AuRhTa6 (Pm-3), compare: elements; PBEsol; PBEsol equilibrium volume: 17.01 Å3/atom; E_form at the PBEsol level: -0.208 eV atom⁻¹
ordered Hf0.5Ti0.5O2 (P2_12_12), compare: mixture; PBEsol; PBEsol equilibrium volume: 11.15 Å3/atom; E_form at the PBEsol level: -3.293 eV atom⁻¹; vs experiment: HfTiO4 (orthorhombic alpha-PbO2 type, disordered, Pbcn): formation enthalpy = -2034 kJ/mol (powder, 298 K, oxide-melt solution calorimetry with tabulated oxide enthalpies)
Ge3NiY (Cmmm), compare: mixture; PBEsol; PBEsol equilibrium volume: 17.52 Å3/atom; E_form at the PBEsol level: -0.661 eV atom⁻¹
GeO6SrTe (P312), compare: elements; PBEsol; PBEsol equilibrium volume: 13.50 Å3/atom; E_form at the PBEsol level: -1.886 eV atom⁻¹; vs experiment: volume = 13.34 Å³/atom (diffraction)
CuSb3Zr2 (P-4m2), compare: mixture; PBEsol; PBEsol equilibrium volume: 21.40 Å3/atom; E_form at the PBEsol level: -0.517 eV atom⁻¹; vs experiment: volume = 22.51 Å³/atom (diffraction)
C3SiZr4 (P6_3/mmc), compare: mixture; PBEsol; PBEsol equilibrium volume: 14.31 Å3/atom; E_form at the PBEsol level: -0.905 eV atom⁻¹
As4Fe3Ni (Pm), compare: elements; PBEsol; PBEsol equilibrium volume: 12.94 Å3/atom; E_form at the PBEsol level: -0.317 eV atom⁻¹; largest atomic magnetic moment calculated with the PBEsol functional: 0.00 Bohr magnetons
OSc3Zr (Cm), compare: mixture; PBEsol; PBEsol equilibrium volume: 18.45 Å3/atom; E_form at the PBEsol level: -1.222 eV atom⁻¹; largest atomic magnetic moment calculated with the PBEsol functional: 0.00 Bohr magnetons
MoIn4 (Im-3m), compare: elements; PBEsol; PBEsol equilibrium volume: 25.15 Å3/atom; E_form at the PBEsol level: 0.034 eV atom⁻¹
ZrPd (Cmcm), compare: elements; PBEsol; PBEsol equilibrium volume: 18.50 Å3/atom; E_form at the PBEsol level: -0.671 eV atom⁻¹; vs experiment: ZrPd (Cm): formation enthalpy = -122.6 kJ/mol (high-temperature mixing calorimetry at 1400 K)
Fe7InN2 (Fm-3m), compare: mixture; PBEsol; PBEsol equilibrium volume: 10.52 Å3/atom; E_form at the PBEsol level: -0.073 eV atom⁻¹; largest atomic magnetic moment calculated with the PBEsol functional: 3.00 Bohr magnetons